Simulation summary

We ran r2SCAN+SOC on GeTe₂ (I4/mmm) (on the lattice of SnTe2) and found that its electronic density of states near the Fermi level (within about 0.2 eV) is 0.450 states/eV per atom.
Experimentally, unstrained Pt3V (phase not stated) has an ordered moment of 1 μB (for V, 1.7 K, atomically ordered). We ran r2SCAN on L12 Pt₃V (-1.5% uniaxial strain along [001]) and found that its electronic density of states near the Fermi level (within about 0.2 eV) is 0.936 states/eV per atom, its spin polarization near the Fermi level is 61.62 %, its highest spin magnetic moment among all atomic sites is 1.729 μB, its strain energy is 2.564 meV atom⁻¹ and its longitudinal stress in uniaxial tension (+) or compression (−) is -3.663 GPa.
When AsS₃Y₄ (I4/mmm) is calculated with optB88-vdW, the electronic density of states near the Fermi level (within about 0.2 eV) is 0.414 states/eV per atom.
We ran r2SCAN on In2NAs (P3m1) (-3% biaxial strain in the (10-10) plane) and found that its electronic density of states near the Fermi level (within about 0.2 eV) is 0.116 states/eV per atom, its direction-averaged Drude plasma frequency is 1.965 eV, its product of resistivity and electron mean free path, averaged over directions is 70.28 10⁻¹⁶ Ω m², its strain energy is 16.03 meV atom⁻¹ and its average in-plane stress (tensile positive) is -4.014 GPa.
We ran r2SCAN on Cu₂MgY (Fm3̄m) (on the lattice of MgScCu2) and found that its electronic density of states near the Fermi level (within about 0.2 eV) is 0.708 states/eV per atom and its average electron speed at the Fermi level is 4.910 10⁵ m/s.
When As₃CdGeSbSn₂ (Cm) is calculated with PBEsol+D3, the electronic density of states near the Fermi level (within about 0.2 eV) is 0.260 states/eV per atom.
When PPt₅Zn (P4/mmm) is calculated with HSEsol, the electronic density of states near the Fermi level (within about 0.2 eV) is 0.317 states/eV per atom.
When LaNi₃Si (P4mm) (on the lattice of LaPd3Si) is calculated with LDA, the electronic density of states near the Fermi level (within about 0.2 eV) is 0.872 states/eV per atom.
We ran HSE06 on AlBTa (Cmcm) and found that its electronic density of states near the Fermi level (within about 0.2 eV) is 0.256 states/eV per atom.
We ran LDA on CuTa (P4/nmm) and found that its electronic density of states near the Fermi level (within about 0.2 eV) is 0.891 states/eV per atom and its average electron speed at the Fermi level is 3.177 10⁵ m/s.
As measured, unstrained B2Cr (hexagonal C32 (AlB2-type), P6/mmm) has an ordered moment of 0.5 μB (single crystal, for Cr, neutron scattering). We ran PBEsol on AlB2-type B₂Cr (+2.25% biaxial strain in the (11-20) plane) and found that its electronic density of states near the Fermi level (within about 0.2 eV) is 0.850 states/eV per atom, its average electron speed at the Fermi level is 2.605 10⁵ m/s, its spin polarization near the Fermi level is 53.61 %, its highest spin magnetic moment among all atomic sites is 0.820 μB, its strain energy is 10.69 meV atom⁻¹ and its average in-plane stress (tensile positive) is 10.23 GPa.
When ReS₂Te₂Ti (P3m1) is calculated with r2SCAN+D3(BJ)-ATM, the electronic density of states near the Fermi level (within about 0.2 eV) is 0.739 states/eV per atom.
We ran AM05 on HfZr₂ (P6/mmm) (-1.5% biaxial strain in the (0001) plane) and found that its electronic density of states near the Fermi level (within about 0.2 eV) is 0.715 states/eV per atom, its average electron speed at the Fermi level is 4.150 10⁵ m/s, its strain energy is 7.855 meV atom⁻¹ and its average in-plane stress (tensile positive) is -3.841 GPa.
When PTi (Fm3̄m) is calculated with HSE06, the electronic density of states near the Fermi level (within about 0.2 eV) is 0.490 states/eV per atom and the average electron speed at the Fermi level is 6.848 10⁵ m/s.
When TaZn₃ (P6̄m2) (on the lattice of TaAu3) is calculated with WC, the electronic density of states near the Fermi level (within about 0.2 eV) is 0.565 states/eV per atom and the average electron speed at the Fermi level is 5.002 10⁵ m/s.
We ran HSE03+SOC on TiP-type AsZr (P6₃/mmc) (started as P63/mmc) and found that its electronic density of states near the Fermi level (within about 0.2 eV) is 0.250 states/eV per atom.
We ran BLYP on CHf₄O (P2/m) and found that its electronic density of states near the Fermi level (within about 0.2 eV) is 0.750 states/eV per atom.
We ran HISS on Ga₃Pd₂ (P3̄m1) and found that its electronic density of states near the Fermi level (within about 0.2 eV) is 0.221 states/eV per atom.
We ran r2SCAN+SOC on MoRu (Pmma) and found that its electronic density of states near the Fermi level (within about 0.2 eV) is 1.107 states/eV per atom and its average electron speed at the Fermi level is 3.787 10⁵ m/s.
We ran r2SCAN on InNY₃ (Pm3̄m) (+1.5% biaxial strain in the (001) plane) and found that its electronic density of states near the Fermi level (within about 0.2 eV) is 0.411 states/eV per atom, its direction-averaged Drude plasma frequency is 3.089 eV, its in-plane Drude plasma frequency is 3.115 eV, its Drude plasma frequency for light polarized along c is 3.035 eV, its product of resistivity and electron mean free path, averaged over directions is 23.28 10⁻¹⁶ Ω m² and its product of resistivity and electron mean free path in the ab plane is 22.88 10⁻¹⁶ Ω m².
We ran PBEsol on ScTiW4 (F-43m) and found that its electronic density of states near the Fermi level (within about 0.2 eV) is 0.700 states/eV per atom, its G_VRH is 82.83 GPa, its E_VRH is 220.0 GPa, its C11 is 299.6 GPa, its C12 is 170.1 GPa and its C44 is 97.63 GPa.
When CuPdPtSn (I4̄m2) is calculated with rev-vdW-DF2, the electronic density of states near the Fermi level (within about 0.2 eV) is 0.345 states/eV per atom and the average electron speed at the Fermi level is 7.716 10⁵ m/s.
We ran r2SCAN+SOC on BaCu₃In (I4mm) (on the lattice of BaAg3In) and found that its electronic density of states near the Fermi level (within about 0.2 eV) is 0.435 states/eV per atom.
We ran PBEsol on GaInScZr (P4mm) and found that its electronic density of states near the Fermi level (within about 0.2 eV) is 0.936 states/eV per atom, its G_VRH is 48.63 GPa, its E_VRH is 124.2 GPa, its C11 is 144.4 GPa, its C12 is 56.47 GPa and its C13 is 73.24 GPa.